Computed values

Calculations on monoclinic Ta2Mo2C3 (C2/m, #12) with r2SCAN yield a density of states within about 0.2 eV of the Fermi energy of 0.388 states/eV per atom.

With MACE-MPA-0 (machine-learned potential), we obtain for Mg2CdO3 (C2/c) a ΔHf of -2.20 eV per atom.

Calculations on a substitutional Mn impurity at the Ag site in cubic NaAg3TiTe4 (P-43m, #215) (1 of 12 replaced) with PBEsol yield a total spin magnetic moment of the cell of 4 Bohr magnetons and a largest local spin magnetic moment μ_spin of 3.768 Bohr magnetons.

Calculations on monoclinic Cu4Zn8Sn (C2/m, #12) with HISS yield a density of states within about 0.4 eV of the Fermi energy of 0.240 states/eV per atom.

With PBEsol, we obtain for Ir2Co3Ag (Pmm2) a density of states within about 0.4 eV of the Fermi energy of 1.230 states/eV per atom, a spin polarization near EF of -35.60 % and a largest local spin magnetic moment μ_spin of 1.703 Bohr magnetons.

With r2SCAN, we obtain for a substitutional Ge impurity at the C site (site 3 of 7) in orthorhombic Hf4Nb2TiC7 (Imm2, #44) (1 of 14 replaced) a substitution energy E_sub of 3.15 eV.

With HSE06, we obtain for tetragonal Y2Cu4GaAl3 (P-4m2, #115) a density of states within about 0.4 eV of the Fermi energy of 0.402 states/eV per atom.

Calculations on cubic Nb6SnPb (Pm-3, #200) with r2SCAN yield a density ρ of 9.707 g/cm³, a mean nearest-neighbor separation of 2.702 Å, a unit cell dimension a of 5.326 Å, a mean Sn–neighbor distance (12 nearest neighbors) of 2.966 Å and a mean Pb–neighbor distance (12 nearest neighbors) of 2.990 Å.

Calculations on the (110) face of monoclinic La3Ni4Si2 (C2/m, #12) (14.9 Å slab) with PBEsol yield an E_surf of 1.41 J/m^2.

With r2SCAN+D3(BJ)-ATM, we obtain for the (001) face of monoclinic Ca5Pd2 (C2/c, #15) (11.3 Å slab) a vacuum work function of 2.91 eV.

With r2SCAN, we obtain for the (11-20) face of hexagonal RuCo2Ni (P-6m2, #187) (5.1 Å slab) an E_surf of 2.47 J/m^2.

With PBEsol, we obtain for monoclinic BiTeO3I (P2_1/c, #14) (remark: doubtful: it includes the strain energy of another functional's geometry) a ΔHf of -0.99 eV per atom.

Calculations on rhombohedral Mg2Cd3SSe4 (R3m, #160) with HISS yield an average electron effective mass of 0.17 m_e.

Calculations on monoclinic Hf6Ni2CO (C2/m, #12) with r2SCAN yield a density of states within about 0.4 eV of the Fermi energy of 0.491 states/eV per atom and a ΔE_mix vs. Cmcm Hf3NiC and Cmcm Hf3NiO of -26.26 meV/atom.

With HSE06, we obtain for a substitutional Cu impurity at the Ni site in hexagonal CaNi2Zn3 (P6/mmm, #191) (1 of 12 replaced) a substitution energy E_sub of 0.32 eV.

With r2SCAN, we obtain for a substitutional In impurity at the Al site (next to 3 P and 1 Si) in trigonal AlSiP (P3m1, #156) (1 of 18 replaced) a unit cell dimension a of 3.872 Å, a c-axis lattice parameter of 9.560 Å, an average nearest-neighbor distance at the 4-coordinate dopant site of 2.530 Å and a relative change in volume per atom of 0.767 %.

Calculations on a neutral vacancy on the Se sublattice (next to 1 Mg and 3 Zn) in monoclinic Mg2Zn4S3Se3 (Cm, #8) (48-atom supercell, elemental reference states) with vdW-DF3-opt2 (remark: doubtful: it includes the strain energy of another functional's geometry) yield a formation enthalpy of 3.39 eV.

Calculations on orthorhombic Cu2ZnGeS2Se2 (Pmn2_1, #31) with vdW-DF3-opt1 yield a theoretical electronic band gap of 0.20 eV. When Cu2ZnGeS2Se2 (alloy, I-4) is measured, the band gap is 1.69 eV (film, external quantum efficiency edge).

Calculations on a neutral Cu-on-Ir antisite in La2Ir2Cu (C2/m) (30-atom cell, from the pure elements) with PBEsol (remark: doubtful: it relaxed to a cell whose proportions differ from the given one's by over 8%) yield a formation enthalpy of 0.86 eV.

Calculations on orthorhombic RuAg6IrPd (Imm2, #44) with SevenNet-l3i5 (machine-learned potential) yield a B0 of 118 GPa.

Calculations on Zn3AsPO8 (P1) with PBEsol yield an onset energy of strong light absorption (abs. coeff. 10/μm) of 4.139 eV, a 589 nm reflectivity of 10.75 %, a 589 nm refractive index of 1.976, an extinction coefficient at 589 nm of 0.000, a 193 nm refractive index of 2.064 and an extinction coefficient at 193 nm of 0.487.

With r2SCAN, we obtain for orthorhombic Ta2Cr3Mn (Cmmm, #65) an atomic volume of 13.4 Å^3/atom.

With HSE06, we obtain for cubic Ca3MgF8 (Pm-3m, #221) a density ρ of 3.218 g/cm³, a mean nearest-neighbor separation of 2.260 Å, a unit cell dimension a of 5.349 Å, a mean Ca–neighbor distance (8 nearest neighbors) of 2.346 Å and a mean Mg–neighbor distance (8 nearest neighbors) of 2.231 Å.

Calculations on a substitutional As impurity at the Te site (site 2 of 4) in trigonal InGa7Te4S4 (P3m1, #156) (1 of 12 replaced) with rVV10 (remark: doubtful: the cell isn't fully relaxed) yield a substitution energy E_sub of 0.71 eV.

With HSE06, we obtain for a (010) film of TiRh2 (about 8 Å thick) a vacuum work function of 4.25 eV.

Calculations on a substitutional Hg impurity at the Al site (site 4 of 4) in orthorhombic GaAl7As8 (Amm2, #38) (1 of 21 replaced) with r2SCAN yield a unit cell dimension a of 4.016 Å, a length of lattice vector b of 16.05 Å, a c-axis lattice parameter of 11.44 Å, an average nearest-neighbor distance at the 4-coordinate dopant site of 2.613 Å and a relative change in volume per atom of 0.800 %.

Calculations on a substitutional Au impurity at the Mn site in monoclinic H2MnP2O7 (C2/c, #15) (1 of 4 replaced) with PBEsol yield a total spin magnetic moment of the cell of 14 Bohr magnetons and a largest local spin magnetic moment μ_spin of 4.118 Bohr magnetons.

With BLYP, we obtain for neutral Xe at an interstitial site in hexagonal Y5Ge3 (P6_3/mcm, #193) (32-site supercell) a density of states within about 0.4 eV of the Fermi energy of 0.708 states/eV per atom.

Calculations on the (100) face of orthorhombic CsCuS (Cmcm, #63) (7.9 Å slab) with HSE06 yield a theoretical electronic band gap of 1.29 eV.

With r2SCAN, we obtain for a neutral N vacancy (next to 2 Al, 1 Ga and 3 Sc) in Sc2GaAlN4 (C2/m) (32-atom cell) an average outward relaxation of the first-neighbor shell around the defect of 0.061 Å and a largest displacement of a host atom of 0.131 Å.

With r2SCAN, we obtain for monoclinic GeSi2 (P2/m, #10) a unit cell dimension a of 6.748 Å, a length of lattice vector b of 3.901 Å and a c-axis lattice parameter of 9.542 Å.

Calculations on Fe substituting for Co in Sr2CoTeO6 (P21/c) (1 in 4) with HISS yield a theoretical electronic gap between occupied and empty levels of 2.802 eV, a total spin magnetic moment of the cell of 13 Bohr magnetons and a largest local spin magnetic moment μ_spin of 3.585 Bohr magnetons.